Simulation summary

At the revTPSS level, Ga5AlAs2Sb4 (P3m1) shows a calculated band gap of 0.00 eV. At the TPSS level, scheelite ZrGeO4 shows a calculated band gap of 4.21 eV. According to GGA-PBEsol, scheelite-type BaWO4 (I41/a) (+3.6% shear strain between [110] and [001]) has a calculated band gap of 4.69 eV. At the r2SCAN+D3(BJ)-ATM level, Sc5TiW2Zn4 (I4mm) shows a calculated band gap of 0.00 eV. At the HSE level, MoRu2RhAl2 (P4mm) shows a calculated band gap of 0.00 eV. According to HSE, Li2B (R-3m) has a calculated band gap of 0.00 eV. According to r²SCAN, Re2CoSn3 (Cmmm) has a calculated band gap of 0.00 eV. According to r2SCAN+SOC, BaScZn (P4/mmm) has a calculated band gap of 0.00 eV. At the M06 level, ordered BeSe0.25Te0.75 (P-4m2) (at 2 GPa) shows a calculated band gap of 3.45 eV. According to HSE, YScLu4Ta2O14 (C2/m) has a calculated band gap of 4.88 eV. At the GGA-PBEsol level, TiCoGe (P-62m) (+2.4% biaxial strain in the (0001) plane) shows a calculated band gap of 0.00 eV. According to vdW-DF3-opt2, SrLaCu2As2 (P-3m1) has a calculated band gap of 0.00 eV. At the HISS level, ZnSc2SeS3 (Cm) (on the lattice of ZnGa2SeS3) shows a calculated band gap of 3.18 eV. According to HISS, rock-salt ZrN (Fm-3m) (+4.5% shear strain between [001] and [110]) has a calculated band gap of 0.00 eV. When unstrained ZrN (NaCl type, Fm-3m) is measured, the band gap is 0 eV (a metal, no gap). At the HSEsol level, C54 TiSi2 (Fddd) (-1.2% uniaxial strain along [100]) shows a calculated band gap of 0.00 eV. When unstrained TiSi2 (face-centred orthorhombic, Fddd) is measured, the band gap is 0 eV (a metal, no gap). At the HSE level, CdAl4Sb4S (R3m) shows a calculated band gap of 1.35 eV. At the HSE level, ordered Zn0.2Hg0.8S0.2Se0.8 (Imm2) shows a calculated band gap of 0.22 eV. At the revTPSS level, In2Ga5AlAs8 (P3m1) (on the lattice of In2Ga5AlP8) shows a calculated band gap of 0.35 eV. According to HSE, BeMg2Zn2Te5 (R3m) (-1.2% uniaxial strain along [1-100]) has a calculated band gap of 2.63 eV. According to HSEsol+SOC, YAl2 (P63/mmc) has a calculated band gap of 0.00 eV. Measurements on YAl2 (Fd-3m) find a band gap of 0 eV (a metal, no gap). At the HISS level, Ti2VC3 (Immm) shows a calculated band gap of 0.00 eV. According to GGA-PBEsol, BaMn2Sn2 (I4/mmm) has a calculated band gap of 0.00 eV. According to GGA-PBEsol, TiTa2W3 (Cmm2) has a calculated band gap of 0.00 eV. According to optB88-vdW, ordered W0.5Mo0.5Al (Pmmm) has a calculated band gap of 0.00 eV. According to M08-HX, cubic KZnF3 has a calculated band gap of 10.65 eV. At the r²SCAN level, PbHfO3 (C2/m) shows a calculated band gap of 2.61 eV. Experimentally, PbHfO3 (perovskite, Pbam) has a band gap of 3.4 eV (optical measurement). According to PBEsol+DMFT, L12 FePd3 (+1.5% biaxial strain in the (110) plane) has a calculated band gap of 0.00 eV. In experiments on unstrained FePd3 (Pm-3m), the band gap is 0 eV (a metal, no gap). At the M11 level, Ba2SrPbS4 (P2/m) shows a calculated band gap of 7.53 eV. At the HSE level, Pt2CuIn (Fm-3m) shows a calculated band gap of 0.00 eV. At the HSEsol level, Hf2ZrTeS4Se (Cm) shows a calculated band gap of 0.59 eV. According to LC-ωPBE, Ga2TaAsO8 (Cmmm) has a calculated band gap of 8.52 eV. According to HSE, CoBiS (Pmn21) (+2.25% biaxial strain in the (010) plane) (remark: doubtful) has a calculated band gap of 0.42 eV.